hybrid DFT (HSE06) gives RbLiGeF₆ (P312, No. 149) a mean atomic volume of 16 Å³ per atom.
HISS gives Mg₄PdCu₂ (R3̄m, No. 166) a mean atomic volume of 18 Å³ per atom.
r²SCAN+D3(BJ) predicts that In₃GaSe₄ (R3m, No. 160) (-1% biaxial strain in the (0001) plane) has a mean atomic volume of 28 Å³ per atom.
SOGGA11 gives TiRuPtAl (I4̄m2, No. 119) a mean atomic volume of 15 Å³ per atom.
DFT (r2SCAN) predicts that BaZnHgGa₂ (Imm2, No. 44) has a mean atomic volume of 24 Å³ per atom.
SevenNet-0 (machine-learned potential) predicts that Cs₂RhI₅ (P4/mmm, No. 123) has a mean atomic volume of 49 Å³ per atom.
HSE06+D3 gives C5H5FBrN (P21/m) (at 1.5 GPa) a mean atomic volume of 11 Å³ per atom.
PET-MAD-S 1.6+D3(BJ) (machine-learned potential) gives In₄SeS₃ (Cm, No. 8) a mean atomic volume of 27 Å³ per atom.
rigid-ion Morse (force field) predicts that BaZnO₂ (P4/nmm, No. 129) has a mean atomic volume of 15 Å³ per atom. Experiment gives BaZnO2 (P3121) a volume of 16.84 Å³/atom (diffraction).
DFT (r2SCAN) predicts that SrHg2Sn2 (P21/m) has a mean atomic volume of 29 Å³ per atom.
PET-OMAD-S (machine-learned potential) gives Mg₃Hg₅S₈ (R3m, No. 160) a mean atomic volume of 24 Å³ per atom.
r²SCAN+rVV10 predicts that HfNbZn₆ (P4/mmm, No. 123) has a mean atomic volume of 15 Å³ per atom.